| Compound | Symmetry | System | Method | Remark | Computed band gap [eV] | observed |
|---|---|---|---|---|---|---|
| ordered Ta0.75Nb0.25Ni2 | P3m1 | - | AM05 | - | 0.00 | - |
| Ge15Si | Pm | -1.5% uniaxial strain along [010] | DFT-LDA | - | 0.00 | - |
| ordered Sn0.2Si0.8C | I-4m2 | under +2.25% shear between [110] and [001] | GFN1-xTB (tight binding) | - | 1.78 | - |
| CaZnPI | R3m | - | DFT (PBE) | - | 1.57 | - |
| ordered Mg0.5Zn0.5Al2O4 | F-43m | uniaxially strained by -3% along [001] | PBE0@PBE | - | 6.95 | - |
| NaTaSO2 | P4/mmm | biaxial ε_∥ = +2%, (110) plane | GW (G₀W₀@PBE) | - | 2.36 | - |
| 3C-gallium phosphide | - | - | HSEsol | - | 2.16 | band gap 2.2 eV (zincblende, 300 K) |
| In2GaAlN4 | P3m1 | +1.6% biaxial strain in the (0001) plane | HSE06@PBE | - | 1.53 | - |
| boron nitride (BN) | P-6m2 | biaxial ε_∥ = +1.5%, (0001) plane | HSE06@PBE | - | 5.54 | unstrained BN (P-6m2): optical gap 6.04 eV (deep-UV cryogenic micro-photoluminescence of the exciton) |
| Hf5Zr2N7 | C2/m | pressurized to 3 GPa | DFT (PBE) | - | 0.00 | - |
| ordered Si0.25Ge0.75 | P-4m2 | biaxial ε_∥ = -2%, (001) plane | DFT (PBEsol) | - | 0.15 | - |
| CdMnTe2 | P-3m1 | - | DFT (PBEsol) | not the ground state | 0.00 | CdMnTe2 (alloy, F-43m): band gap 2.1 eV (293 K, optical absorption edge) |
| zinc metastannate (ZnSnO3) | R3c | - | PBE+D3(BJ) | - | 1.04 | band gap 3.4 eV |
| SnGeSi2O8 | Cmm2 | -3% biaxial strain in the (001) plane | DFT (PBEsol) | - | 2.77 | - |
| ordered WSe1.5Te0.5 | P3m1 | ε = -3% along [11-20], all other strain components zero | HSE06@PBE | - | 1.25 | - |
| ordered Zr0.5Hf0.5O2 | Pmmn | - | HSE06@PBE | - | 6.23 | - |